## Fe$_2$Pd$_4$SeS$_3$ (No. 8)
r²SCAN results
largest atomic moment: 2.49 μB
magnetisation: 0.00 T
size of the spin polarisation at Fermi level: 0.00 %
lead of parallel spins over the best other order: -148.5 meV per magnetic atom

## Cd$_9$Sb$_4$As$_2$ (No. 12)
HSE06+D3 results
computed band gap: 0.00 eV

## Co8Ge (R-3)
r²SCAN results
bulk modulus: 189 GPa

## Ca$_2$MgZnAs$_2$Cl$_2$ (No. 156)
r²SCAN results
volume: 24.9 Å³ per atom

## LaBiFe$_2$O$_6$ (No. 31)
HSE results
computed band gap: 3.61 eV
measured: LaBiFe2O6 (orthorhombic perovskite, Pnma): band gap = 2.17 eV (ceramic, UV-Vis-NIR diffuse reflectance)

## MoCrRh$_5$Pt (No. 38)
r²SCAN results
shear modulus: 113 GPa
Young's modulus: 297 GPa

## CoPdGe (No. 129), double counting: fixed, bands: r2scan, kelvin: 600
r2SCAN+DMFT at 600 K with a fixed double counting results
magnetic ions' share of the states at the poorer edge of the gap by DMFT, taken as 0 if there is no gap or a wide band sets it: 0.00 %

## Nb3VN4 (P63/mmc), (0001) surface
r²SCAN results
surface energy: 2.49 J/m²

## HgMn$_4$Te$_4$(001) surface (No. 129)
r2SCAN+rVV10 results
ionization energy: 4.73 eV

## Ba$_6$Si$_2$OS (No. 14)
r2SCAN+rVV10 results
strongest Raman line above 50 cm⁻¹: 153 cm⁻¹
scattering efficiency of the strongest Raman line above 50 cm⁻¹: 12770.3 10⁻⁹ per cm and steradian
scattering efficiency of all the Raman lines above 50 cm⁻¹, longitudinal ones aside: 50188.2 10⁻⁹ per cm and steradian
share of the strongest Raman line in the spectrum's area: 25 %
highest vibration at Γ, without the longitudinal shift: 267 cm⁻¹

## GaTiTaO$_6$(100) surface (No. 113)
r²SCAN results
surface energy: 1.13 J/m²

## trichlorosulfonium tetrachloroaluminate (No. 7)
HSE results
computed least direct gap: 4.06 eV

## Co$_2$Ni$_{13}$ (No. 2)
r²SCAN results
formation energy: 0.00 eV per atom

## ScGaHfO$_5$ (No. 11)
r²SCAN results
volume: 12.2 Å³ per atom

## CaTaWC (No. 38), treated as non-magnetic
r²SCAN results
volume: 19.4 Å³ per atom

## InNbO3 (Pbca)
r²SCAN results
formation energy: -2.33 eV per atom

## CrBi$_3$As (No. 15)
r2SCAN+rVV10 results
density: 8.72 g/cm³
energy above competing phases: 74 meV/atom
cohesive energy: 2.98 eV/atom
states at Fermi level: 0.25 per eV per atom

## NpN$_2$(111) surface (No. 225)
r²SCAN results
surface energy: 0.94 J/m²

## Na3Sc2TiSe6 (P-3m1)
r²SCAN results
formation energy: -1.69 eV per atom

## Y$_4$B (No. 166)
r²SCAN results
volume: 28.9 Å³ per atom

## manganese trifluoride (No. 221)
r2SCAN+U results
volume: 14.1 Å³ per atom
measured: MnF3 (C2/c): volume = 12.55 Å³/atom (diffraction)

## Cr$_4$GaGeC$_2$ (No. 187)
r²SCAN results
density: 6.54 g/cm³
energy above competing phases: 3 meV/atom
cohesive energy: 4.56 eV/atom
states at Fermi level: 0.53 per eV per atom

## NaLiTi$_2$H$_2$F$_{12}$ (No. 15)
r²SCAN results
formation energy: -3.12 eV per atom

## Ca3Mg2As2S2 (C2/m)
r²SCAN results
formation energy: -1.61 eV per atom

## BaBiCuF$_7$ (No. 33)
r²SCAN results
formation energy: -2.85 eV per atom

## Mn$_3$Ga (No. 139)
r²SCAN results
volume: 14.4 Å³ per atom

## AgAu$_2$O$_4$ (No. 65)
HSE results
computed least direct gap: 1.81 eV

## perovskite KNiF3 (Pm-3m)
HSE results
formation energy: -2.70 eV per atom

## LiMnOs3 (C2/m, no. 12)
r²SCAN results
largest atomic moment: 3.72 μB
magnetisation: 0.00 T
size of the spin polarisation at Fermi level: 0.00 %
lead of parallel spins over the best other order: -248 meV per magnetic atom

## Fe2Al3Si (Fd-3m)
r²SCAN results
shear modulus: 94 GPa
Young's modulus: 229 GPa

## Sc4B3Bi (Cmme)
r²SCAN results
largest atomic moment: 0.32 μB
magnetisation: 0.02 T
size of the spin polarisation at Fermi level: 2 %

## Na$_2$Ba$_2$Sr$_5$Si$_{16}$ (No. 1)
r²SCAN results
magnetic moment: 0.00 μB per atom